HfTiN₂ (space group P4/nmm) was studied in PET-OMAD-S (machine-learned potential), where its Hill shear modulus equals 148.9 GPa, its Hill Young's modulus E_H equals 372.0 GPa, its C11 equals 468.0 GPa, its C12 equals 213.9 GPa, its C13 equals 92.20 GPa and its C33 equals 500.7 GPa. Within SevenNet-l3i5 (machine-learned potential), Co6Cu (space group R-3m) is found to have a Hill shear modulus of 72.30 GPa, a Hill Young's modulus E_H of 187.9 GPa, a C11 of 290.9 GPa, a C12 of 112.0 GPa, a C13 of 67.16 GPa and a C33 of 330.1 GPa. Within SevenNet-l3i5 (machine-learned potential), La₃LuO₆ (space group Cm) (remark: doubtful: the cell is unstable against strain in DFT) is found to have a Hill shear modulus of 34.01 GPa, a Hill Young's modulus E_H of 89.77 GPa, a Poisson's ratio from the Hill-averaged bulk and shear moduli of 0.320, an isotropic aggregate V_P of 4.240 km s⁻¹, a polycrystalline shear wave velocity of 2.183 km s⁻¹ and a Debye temperature (elastic) of 288.8 K. TiTaSiGe (space group Cm) was studied in PET-OMat-S (machine-learned potential), where its Hill shear modulus equals 56.95 GPa, its Hill Young's modulus E_H equals 150.7 GPa, its Poisson's ratio from the Hill-averaged bulk and shear moduli equals 0.323, its isotropic aggregate V_P equals 5.068 km s⁻¹, its polycrystalline shear wave velocity equals 2.593 km s⁻¹ and its Debye temperature (elastic) equals 342.1 K. Within DFT-PBE, Cd₂SeS (space group P-4m2) is found to have a Hill shear modulus of 14.91 GPa, a Hill Young's modulus E_H of 40.69 GPa, an excess enthalpy over a mechanical mixture of F-43m CdSe and F-43m CdS of 5.750 meV atom⁻¹, a Poisson's ratio from the Hill-averaged bulk and shear moduli of 0.365, an isotropic aggregate V_P of 3.751 km s⁻¹ and a polycrystalline shear wave velocity of 1.731 km s⁻¹. Within PET-OMAD-S (machine-learned potential), ZrNb₂ (space group Fmmm) is found to have a Hill shear modulus of 20.26 GPa, a Hill Young's modulus E_H of 57.46 GPa, a Poisson's ratio from the Hill-averaged bulk and shear moduli of 0.418, an isotropic aggregate V_P of 4.199 km s⁻¹, a polycrystalline shear wave velocity of 1.579 km s⁻¹ and a Debye temperature (elastic) of 200.4 K. Within SevenNet-l3i5 (machine-learned potential), YNbO₄ (space group P2/c) is found to have a Hill shear modulus of 59.10 GPa, a Hill Young's modulus E_H of 155.4 GPa, a Poisson's ratio from the Hill-averaged bulk and shear moduli of 0.315, an isotropic aggregate V_P of 6.381 km s⁻¹, a polycrystalline shear wave velocity of 3.318 km s⁻¹ and a Debye temperature (elastic) of 474.2 K. CdZnSn₂O₆ (space group R3) was studied in SevenNet-0 (machine-learned potential), where its Hill shear modulus equals 34.05 GPa, its Hill Young's modulus E_H equals 94.07 GPa, its C11 equals 239.3 GPa, its C12 equals 129.5 GPa, its C13 equals 84.78 GPa and its C33 equals 158.6 GPa. Within PET-OMat-S (machine-learned potential), CrTaO₄ (space group Cmmm) is found to have a Hill shear modulus of 94.48 GPa, a Hill Young's modulus E_H of 245.7 GPa, a Poisson's ratio from the Hill-averaged bulk and shear moduli of 0.300, an isotropic aggregate V_P of 6.739 km s⁻¹, a polycrystalline shear wave velocity of 3.602 km s⁻¹ and a Debye temperature (elastic) of 534.0 K. Experimentally, CrTaO4 (alloy, P42/mnm) has a shear modulus of 107 GPa and a Young's modulus of 268 GPa. Within r2SCAN+rVV10, SnPb3Te4 (space group Pm-3m) is found to have a Hill shear modulus of 28.15 GPa, a Hill Young's modulus E_H of 69.97 GPa, a highest phonon frequency at q = 0 for the cell used in the calculation of 82.12 cm-1, a Poisson's ratio from the Hill-averaged bulk and shear moduli of 0.243, an isotropic aggregate V_P of 3.275 km s⁻¹ and a polycrystalline shear wave velocity of 1.908 km s⁻¹. PbCdTe₂ (space group R-3m) was studied in PET-OMat-S (machine-learned potential), where its Hill shear modulus equals 14.93 GPa, its Hill Young's modulus E_H equals 39.90 GPa, its C11 equals 58.90 GPa, its C12 equals 30.92 GPa, its C13 equals 31.54 GPa and its C33 equals 60.11 GPa. ScZr2CN2 (space group P3m1) was studied in PET-MAD-S 1.6 (machine-learned potential), where its Hill shear modulus equals 150.1 GPa, its Hill Young's modulus E_H equals 360.6 GPa, its C11 equals 409.7 GPa, its C12 equals 102.3 GPa, its C13 equals 102.4 GPa and its C33 equals 378.4 GPa. Within DFT-PBE, Zr2SnPtS8 (space group C2/m) is found to have a Hill shear modulus of 22.75 GPa, a Hill Young's modulus E_H of 56.50 GPa and a highest phonon frequency at q = 0 for the cell used in the calculation of 318.4 cm-1. SnSi₂Ge₃ (space group Imm2) was studied in DFT-PBEsol, where its Hill shear modulus equals 47.27 GPa and its Hill Young's modulus E_H equals 115.8 GPa. Within MEAM (force field), CoCu (space group P-3m1) is found to have a Hill shear modulus of 65.34 GPa, a Hill Young's modulus E_H of 174.5 GPa, a C11 of 285.4 GPa, a C12 of 135.8 GPa, a C13 of 119.8 GPa and a C33 of 270.8 GPa. YLuN₂ (space group P4/mmm) was studied in WC (remark: doubtful), where its Hill shear modulus equals 139.1 GPa, its Hill Young's modulus E_H equals 329.5 GPa, its Poisson's ratio from the Hill-averaged bulk and shear moduli equals 0.184, its isotropic aggregate V_P equals 6.391 km s⁻¹, its polycrystalline shear wave velocity equals 3.976 km s⁻¹ and its Debye temperature (elastic) equals 544.3 K. rock-salt ScN (space group Fm-3m) was studied in PET-MAD-S 1.6 (machine-learned potential), where its Hill shear modulus equals 171.0 GPa, its Hill Young's modulus E_H equals 400.3 GPa, its C11 equals 423.4 GPa, its C12 equals 91.72 GPa, its C44 equals 174.6 GPa and its Poisson's ratio from the Hill-averaged bulk and shear moduli equals 0.170. Ca₂ZnCoSi₄O₁₂ (space group C2) was studied in rigid-ion Morse (force field), where its Hill shear modulus equals 57.71 GPa, its Hill Young's modulus E_H equals 146.1 GPa, its highest phonon frequency at q = 0 for the cell used in the calculation equals 973.7 cm-1 and its excess enthalpy over a mechanical mixture of C2/c CaCoSi₂O₆ and C2/c CaZnSi₂O₆ equals 0.153 meV atom⁻¹. Within PET-OMAD-S (machine-learned potential), TiNbCu₄ (space group Amm2) is found to have a Hill shear modulus of 40.87 GPa, a Hill Young's modulus E_H of 112.6 GPa, a Poisson's ratio from the Hill-averaged bulk and shear moduli of 0.378, an isotropic aggregate V_P of 5.008 km s⁻¹, a polycrystalline shear wave velocity of 2.221 km s⁻¹ and a Debye temperature (elastic) of 315.8 K. W₂CrMoO₁₂ (space group Cm) was studied in rVV10, where its Hill shear modulus equals 41.97 GPa, its Hill Young's modulus E_H equals 101.8 GPa, its highest phonon frequency at q = 0 for the cell used in the calculation equals 1032 cm-1 and its Poisson's ratio from the Hill-averaged bulk and shear moduli equals 0.213. Within DFT-PBEsol, Ga₄SbAs₃ (space group P-43m) is found to have a Hill shear modulus of 37.70 GPa, a Hill Young's modulus E_H of 94.34 GPa, a C11 of 99.30 GPa, a C12 of 45.16 GPa, a C44 of 47.06 GPa and a Poisson's ratio from the Hill-averaged bulk and shear moduli of 0.251. FeCoNi (space group I4mm) was studied in PET-OMat-S (machine-learned potential), where its Hill shear modulus equals 56.85 GPa, its Hill Young's modulus E_H equals 153.6 GPa, its C11 equals 317.3 GPa, its C12 equals 66.27 GPa, its C13 equals 132.4 GPa and its C33 equals 244.6 GPa. Measurements on FeCoNi (Fm-3m) find a Young's modulus of 162 GPa (polycrystal). Measurements on FeCoNi (fcc, Fm-3m) find a shear modulus of 62.1 GPa. Mg₂Zr₃O₈ (space group P6₃mc) was studied in DFT-PBE, where its Hill shear modulus equals 54.51 GPa, its Hill Young's modulus E_H equals 142.1 GPa, its C11 equals 292.1 GPa and its C12 equals 106.2 GPa. Within DFT (LDA), diamond cubic Si (space group Fd-3m) is found to have a Hill shear modulus of 61.28 GPa, a Hill Young's modulus E_H of 150.6 GPa, a C11 of 154.2 GPa, a C12 of 61.68 GPa, a C44 of 73.95 GPa and a Poisson's ratio from the Hill-averaged bulk and shear moduli of 0.229. Experimentally, Si (Fd-3m) has a shear modulus of 68.1 GPa (treated as isotropic solid), a Young's modulus of 163 GPa, a C11 of 166 GPa (single crystal, 300 K), a C12 of 63.94 GPa (single crystal, 300 K), a C44 of 80 GPa (single crystal, 300 K) and a Poisson's ratio of 0.279. Within PET-MAD-S 1.6 (machine-learned potential), Ga3AlIn2N6 (space group P31m) is found to have a Hill shear modulus of 90.27 GPa, a Hill Young's modulus E_H of 230.7 GPa, a C11 of 302.3 GPa, a C12 of 118.2 GPa, a C13 of 97.40 GPa and a C33 of 327.8 GPa. Within MACE-MPA-0 (machine-learned potential), Pd₃PtSe₄S₄ (space group P-1) (remark: doubtful: it relaxed to a cell whose proportions differ from the given one's by over 8%) is found to have a Hill shear modulus of 18.41 GPa, a Hill Young's modulus E_H of 45.38 GPa, a highest phonon frequency at q = 0 for the cell used in the calculation of 363.6 cm-1, an excess enthalpy over a mechanical mixture of P21/c PdSeS and P21/c PtSeS of -3.022 meV atom⁻¹, a Poisson's ratio from the Hill-averaged bulk and shear moduli of 0.233 and an isotropic aggregate V_P of 3.060 km s⁻¹. PdPt₃S₄ (space group Fmmm) was studied in DFT-PBEsol, where its Hill shear modulus equals 30.28 GPa, its Hill Young's modulus E_H equals 84.73 GPa, its highest phonon frequency at q = 0 for the cell used in the calculation equals 462.9 cm-1, its excess enthalpy over a mechanical mixture of P42/mmc PtS and P42/mmc PdS equals -0.602 meV atom⁻¹, its Poisson's ratio from the Hill-averaged bulk and shear moduli equals 0.399 and its isotropic aggregate V_P equals 4.403 km s⁻¹. Hf3TaC4 (space group P-43m) was studied in PET-MAD-S 1.6 (machine-learned potential), where its Hill shear modulus equals 68.44 GPa, its Hill Young's modulus E_H equals 181.1 GPa, its highest phonon frequency at q = 0 for the cell used in the calculation equals 742.8 cm-1 and its excess enthalpy over a mechanical mixture of F-43m HfC and F-43m TaC equals -57.36 meV atom⁻¹. Sn3SiC4 (space group P-43m) was studied in PET-OMat-S+D3(BJ) (machine-learned potential), where its Hill shear modulus equals 100.9 GPa, its Hill Young's modulus E_H equals 247.0 GPa, its highest phonon frequency at q = 0 for the cell used in the calculation equals 680.6 cm-1, its excess enthalpy over a mechanical mixture of F-43m SiC and F-43m SnC equals 66.13 meV atom⁻¹, its Poisson's ratio from the Hill-averaged bulk and shear moduli equals 0.224 and its Vickers hardness H_V from an empirical formula equals 15.23 GPa. Within PET-OMat-S (machine-learned potential), PtPd2NiSi4 (space group Pm) is found to have a Hill shear modulus of 58.13 GPa and a Hill Young's modulus E_H of 154.7 GPa. Within PET-OMat-S (machine-learned potential), YVAl₆ (space group I4mm) is found to have a Hill shear modulus of 59.14 GPa, a Hill Young's modulus E_H of 145.0 GPa, a C11 of 147.4 GPa, a C12 of 66.81 GPa, a C13 of 50.94 GPa and a C33 of 162.3 GPa. Zn₂Sn₂GeO₈ (space group C2/m) was studied in MACE-MPA-0 (machine-learned potential), where its Hill shear modulus equals 30.05 GPa, its Hill Young's modulus E_H equals 76.41 GPa, its Poisson's ratio from the Hill-averaged bulk and shear moduli equals 0.271, its isotropic aggregate V_P equals 4.235 km s⁻¹, its polycrystalline shear wave velocity equals 2.372 km s⁻¹ and its Debye temperature (elastic) equals 329.2 K.